First-principles data

GGA-PBE run on In4AlBN6 (P3m1) finished: calculated band gap E_g = 0.2 eV
PBE0 run on SiGe (No. 187), ε_biax = -1.6% in the (0001) plane finished: calculated band gap E_g = 1.5 eV [observed: Si0.5Ge0.5 (alloy, amorphous): optical gap 1.45 eV (film, hydrogenated a-Si,Ge:H, about 50 at.% Ge, glow discharge, Tauc plot)]
HSE06 run on GeSi2O6 (C2) finished: calculated band gap E_g = 6.5 eV
GLLB-SC run on GeHf2O6 (No. 5), ε_biax = +2.4% in the (100) plane finished: calculated band gap E_g = 8.1 eV
GGA-PBE run on GeSiCSn (No. 8) finished: calculated band gap E_g = 0.0 eV
r²SCAN run on ZrGe2SiO8 (No. 35) finished: calculated band gap E_g = 3.0 eV
GW (G0W0@PBE) run on Mo2SSe2Te (P3m1), +1.5% biaxial strain in the (0001) plane (remark: doubtful) finished: calculated band gap E_g = 1.0 eV
GW (G0W0@PBE) run on CaGaSiH (No. 156), constrained to the CaGaGeH lattice finished: calculated band gap E_g = 0.8 eV
GW (G0W0@PBE) run on SiC7 (No. 215), ε_biax = +2.4% in the (001) plane finished: calculated band gap E_g = 3.2 eV
GGA-PBEsol run on NaH2P3O9 (No. 2) finished: calculated band gap E_g = 5.5 eV
GGA-PBE run on In2Al2As3P (No. 25) finished: calculated band gap E_g = 0.7 eV
PBE0@PBE run on Mg2SnGeO6 (No. 146), at 4 GPa finished: calculated band gap E_g = 5.9 eV
PW91 run on Cd4SeTe3 (No. 8), ε_biax = -1.2% in the (100) plane finished: calculated band gap E_g = 0.4 eV
r²SCANh run on BaCaTi2O6 (barium calcium titanium oxide) (No. 123), uniaxially strained by +2% along [001] finished: calculated band gap E_g = 3.0 eV
GW (G0W0@PBE) run on Ge4SSe3 (No. 6), ε_biax = -3% in the (001) plane finished: calculated band gap E_g = 0.3 eV [observed: GeS0.25Se0.75 (alloy, Pnma): band gap 1.27 eV (nanostructure, diffuse reflectance)]
LDA run on NbReS2Se2 (P-6m2), at 6 GPa finished: calculated band gap E_g = 0.0 eV
HSE06@PBE run on H2HgGeO4 (No. 26) finished: calculated band gap E_g = 1.9 eV
PBE+D3(BJ) run on 2H-WSSe finished: calculated band gap E_g = 0.8 eV [observed: WSSe (P3m1): optical gap 1.84 eV (film, 1 layer, photoluminescence band centre)]
GGA-PBEsol run on ReO3-type WO3, ε_biax = +2% in the (110) plane finished: calculated band gap E_g = 0.5 eV [observed: unstrained WO3 (P21/c): band gap 2.75 eV]
rev-vdW-DF2 run on PdAs2S6 (No. 12), constrained to the PdSb2S6 lattice finished: calculated band gap E_g = 0.0 eV
GGA-PBEsol run on InVSe4 (P21/c), spins ferromagnetic finished: calculated band gap E_g = 0.0 eV
GGA-PBE run on ScN (scandium nitride) (No. 225), uniaxially strained by +2% along [111] finished: calculated band gap E_g = 0.0 eV [observed: unstrained ScN (rock salt, Fm-3m): band gap 1.2 eV (ARPES)]
optB86b-vdW run on LiInBr2I2 (No. 10) finished: calculated band gap E_g = 1.4 eV
GGA-PBE run on ScInGa2O6 (scandium indium gallium oxide) (No. 164), ε_biax = -1% in the (0001) plane finished: calculated band gap E_g = 2.3 eV